{"compound": "GeTi₃O₈", "space_group": "#160", "system": "(0001) in-plane biaxial strain of +3.6%", "method": "PBEsol", "E_strained − E_unstrained [meV/atom]": 21.73, "mean in-plane normal stress in the tension-positive convention [GPa]": 4.349}
{"compound": "TiNbO₄", "space_group": "#14", "method": "revTPSS", "magnetization M [μ_B/atom]": 0.15}
{"compound": "Ta₂O₅", "space_group": "#65", "system": "(001) in-plane biaxial strain of -2.4%", "method": "LDA", "volume per atom [A^3/atom]": 12.8, "observed": "unstrained Ta2O5 (Pmmm): volume 12.73 Å³/atom (diffraction)"}
{"compound": "InBSb₂", "space_group": "#156", "method": "PBEsol", "density ρ [g/cm^3]": 6.057, "average nearest-neighbour interatomic distance [Å]": 2.429, "lattice constant a [Å]": 4.043, "lattice parameter c [Å]": 7.149, "mean B-site bond distance (CN = 4) [Å]": 2.390}
{"compound": "CdZnAsI", "space_group": "R3m", "method": "PBE+D3(BJ)", "formation enthalpy [eV/atom]": -0.25}
{"compound": "Al₂CoCu", "space_group": "#123", "method": "PET-OMat-S (machine-learned potential)", "elastic constant C44 [GPa]": 111.3, "ν_VRH": 0.296, "aggregate compressional wave velocity V_P [km/s]": 6.230, "polycrystalline transverse sound velocity [km/s]": 3.355, "Debye temperature Θ_D from the average sound velocity [K]": 481.3}
{"compound": "RuPdNi₂Si₄", "space_group": "#6", "method": "SevenNet-0 (machine-learned potential)", "formation enthalpy [eV/atom]": -0.56}
{"compound": "Mn5Si3", "space_group": "P63/mcm", "system": "+1.5% biaxial strain in the (0001) plane", "method": "PBEsol", "lattice constant a [Å]": 6.762, "lattice parameter c [Å]": 4.488, "density ρ [g/cm^3]": 6.707, "average nearest-neighbour interatomic distance [Å]": 2.297, "shortest Si–X distance (X in the first shell) [Å]": 2.315, "distance from Si to its farthest first-shell neighbor [Å]": 2.675, "observed": "unstrained Mn5Si3 (P63/mcm): a = 6.913, c = 4.817 Å (300 K, time-of-flight neutron powder diffraction), density 6.02 g/cm³ (X-ray)"}
{"compound": "Hf₃ZrO₈", "space_group": "#38", "system": "(100) in-plane biaxial strain of -0.8%", "method": "optB86b-vdW", "computed VBM–CBM gap [eV]": 4.38}
{"compound": "Ta₅TiC₆", "space_group": "#47", "method": "PET-MAD-S 1.6 (machine-learned potential)", "volume per atom [A^3/atom]": 10.9}
{"compound": "cubic ZnTe", "system": "(001) in-plane biaxial strain of +2.4%", "method": "WC", "CBM effective mass [m_0]": 0.06, "observed": "unstrained ZnTe (cubic, F-43m): electron mass 0.122 m_e"}
{"compound": "InAlO₃", "space_group": "#167", "method": "PBEsol", "CBM effective mass [m_0]": 0.28}